First-principles data

Formula  Space group  System  Theory  Result  observed
vacancy-ordered double perovskite Cs2TeCl6  Fm-3m  -  CHGNet 0.3.0 (machine-learned potential)  longitudinal acoustic velocity (polycrystalline average) 1.781 km s⁻¹; S-wave velocity of the polycrystalline material 0.843 km s⁻¹; θ_D from the mean sound velocity 85.90 K  -
rhombohedral TiSnZrS3Se3  R3, No. 146  -  r2SCAN+D3(BJ)  average electron effective mass 0.74 m_0  -
cubic Pd3Si  Pm-3m, No. 221  keeping the Ni3Si lattice  rev-vdW-DF2  DOS within ~0.2 eV of E_F 0.258 states/eV per atom; avg. Fermi velocity v_F 3.263 10⁵ m/s; Voigt–Reuss–Hill shear modulus 212.0 GPa; Hill-averaged Young's modulus 579.0 GPa; second-order elastic constant C11 889.4 GPa; second-order elastic constant C12 631.1 GPa  -
Ti3NbAl2  P4/mmm  -  r2SCAN meta-GGA  heat of formation -0.3 eV/atom  -
orthorhombic MnGa2BiO8  Cmmm, No. 65  keeping the MnGa2SbO8 lattice  r2SCAN meta-GGA  DOS within ~0.4 eV of E_F 0.210 states/eV per atom; spin polarization near E_F 85.57 %; maximum spin magnetic moment on a single atom 2.337 μ_B  -
CaIrInSn  Cmc21  at 2 GPa  HSE06 hybrid DFT  DOS within ~0.2 eV of E_F 0.376 states/eV per atom  -
Ru2GeSi  P21  +2.4% biaxial strain in the (010) plane, other dimensions held  r2SCAN meta-GGA  mean NN distance 2.428 Å; min. Ru–1NN distance 2.414 Å; maximum distance from Ru to its first-shell neighbors 3.010 Å  -
trigonal ordered InP0.5As0.5  P-3m1, No. 164  ordered, space group P-3m1, 25% unlike pairs  DFT (PBEsol)  volume per atom 22 Å3/atom  -
post-aragonite CaCO3  Pmmn, No. 59  at 2 GPa  HSE06+BSE  lowest direct exciton binding energy 1.774 eV; excitation energy of the lowest-lying bright excitonic state 5.762 eV; refractive index at 589 nm including excitonic effects 1.845  CaCO3 (calcite) at ambient pressure: refractive index = 1.658 (at 589 nm, one index of a birefringent crystal)
tetragonal SmRuGe  P4/nmm, No. 129  -  PET-OMat-S (machine-learned potential)  volume per atom 21 Å3/atom  SmRuGe (Pnma): volume = 19.11 Å³/atom (diffraction)
trigonal Ca3Au2Hg2Sb4  P-3m1, No. 164  -  DFT (PBEsol)  heat of formation -0.6 eV/atom  -
InAl2N2As  P3m1  -  r2SCAN meta-GGA  ρ 4.942 g cm⁻³; mean NN distance 2.044 Å; a 3.069 Å; c-axis length 22.39 Å; average distance from the In site to the atoms in its nearest-neighbour shell 2.258 Å  -
tetragonal MgLi2GeS4  I-42m, No. 121  -  HSE06 hybrid DFT  heat of formation -1.1 eV/atom  -
monoclinic CuWS4  P2/c, No. 13  -  HSE06 hybrid DFT  theoretical bandgap 0.0 eV  -
Cu2CrSe4  C2  -  mBEEF  total magnetic moment per atom 0.0 μB/atom  -
tetragonal NbRu2RhAl2  P4mm, No. 99  -  r2SCAN meta-GGA  heat of formation -0.7 eV/atom  -